First-principles data

crystal	symmetry	functional	result	lab value
ScSiB₃O₈	Pna2₁	r2SCAN meta-GGA	calculated density 3.35 g cm⁻³; E_coh per atom 6.74 eV atom⁻¹	-
Li₂HgZnSb₂	P4̄m2	HSE06 hybrid DFT	volume per atom 22.3 Å³/atom	-
Ba₂NF	P3̄m1	r2SCAN+rVV10	incompressibility 54 GPa	-
Bi₂AlSe₄Br	C2/m	HSE06 hybrid DFT	calculated electronic band gap 1.92 eV	-
NaLi(NO₃)₂	P2₁/c	r2SCAN meta-GGA	magnetic moment 0.00 Bohr magnetons per atom	-
LiGe₂SbO₆	C2/c	r2SCAN+rVV10	enthalpy of formation -1.83 eV atom⁻¹	-
Tl₃SbS₃	R3m	r2SCAN+rVV10	CBM effective mass 0.51 m0	electron mass = 0.12 m_e (10 K, from exciton line shapes in wavelength-modulated reflection)
Cr₂SeS₂	C2/m	r2SCAN+rVV10	magnetic moment 0.00 Bohr magnetons per atom	-
K₃LuSi₂O₆(OH)₂	P1̄	r2SCAN meta-GGA	volume per atom 13.2 Å³/atom	-
HfTiZnB₂	Amm2	r2SCAN meta-GGA	ρ(300 K) 13.7 uOhm cm	-
PtN₄Cl₄	I4/m	r2SCAN+D4	calculated density 2.86 g cm⁻³; energy above the convex hull of competing phases 157 meV/atom	-
Pd2Te	P4/nmm	r2SCAN meta-GGA	magnetic moment 0.00 Bohr magnetons per atom	-